First-principles data

wurtzite BeO was studied in PBEsol, where its theoretical energy band gap equals 7.3 eV. In the lab, BeO (P63mc) shows a band gap of 10.2 eV (bromellite).

Within PBE, VC2 [P6/mmm] (on the lattice of VB2) is found to have a theoretical energy band gap of 0.0 eV.

Within HSE06, cubic CaO<sub>3</sub>Ti is found to have a theoretical energy band gap of 3.4 eV. Experiment gives CaO3Ti (Pnma) a band gap of 3.5 eV (powder).

anatase-type O<sub>2</sub>Zr [I4<sub>1</sub>/amd] was studied in PBE0, where its theoretical energy band gap equals 6.4 eV. In the lab, O2Zr (phase not stated) shows a band gap of 5.68 eV.

Within HSE06, LaScO3 [P3m1] (remark: doubtful: the step to a band edge, which was taken from another method's bands, may not hold here) is found to have a theoretical energy band gap of 5.1 eV. In the lab, LaScO3 (Pnma) shows a band gap of 6.0 eV (onset of optical conductivity).

Mg3Sb2As2P2 [Cmm2] (-0.5% uniaxial strain along [010]) was studied in vdW-DF-cx, where its theoretical energy band gap equals 0.0 eV.

Within LDA, Si<sub>4</sub>TaTi<sub>2</sub>V [Pmm2] (under 12 GPa) is found to have a theoretical energy band gap of 0.0 eV.

Within GW (G0W0@PBEsol), α-AlNaO<sub>2</sub> [R-3m] is found to have a theoretical energy band gap of 7.4 eV.